At the r2SCAN level, orthorhombic palladium disulfide shows a calculated band gap of 0.37 eV. Experimentally, PdS2 (Pbca) has a band gap of 0.8 eV (powder, upper end of quoted experimental range 0.7-0.8 eV).
At the r2SCAN+D3 level, terbium iron garnet (Tb₃Fe₅O₁₂) shows an elastic constant C33 of 277 GPa, an elastic constant C44 of 75.3 GPa and an elastic constant C66 of 75.3 GPa.
According to r2SCANh, monazite-type strontium chromate has a volume of 14.2 Å³/atom. In experiments on it, the volume is 14.26 Å³/atom (diffraction).
According to rVV10, Mn3B4 in Immm has a lattice constant a of 2.956 Å, a lattice constant b of 2.990 Å and a lattice constant c of 12.661 Å. As measured, it has a = 2.96, b = 3.032, c = 12.86 Å (diffraction, on the paper's own axes).
At the r2SCAN0 level, rutile iron(II) fluoride in P4₂/mnm shows an isotropic shear modulus of 36.7 GPa, an isotropic Young's modulus of 99.5 GPa, an isotropic Poisson's ratio of 0.355, an elastic constant C11 of 131 GPa, an elastic constant C12 of 103 GPa and an elastic constant C13 of 96.8 GPa. In the lab, it shows a C11 of 121.1 GPa (298 K), a C12 of 98.7 GPa (at 1.5 K) and a C13 of 93 GPa (at 1.5 K).
At the r2SCAN+rVV10 level, ruthenium sesquisilicide in Pbcn shows a volume of 13.7 Å³/atom. When it is measured, the volume is 13.45 Å³/atom (diffraction).
According to CAM-B3LYP, inverse spinel magnesium indium sulfide in Imma (at the r²SCAN equilibrium geometry) has a calculated least direct gap of 4.58 eV.
According to HSE06+D3, 1T-ZrSe2 in P-3m1 (remark: the highest polar mode's) has a TO phonon at Γ of 268 cm⁻¹.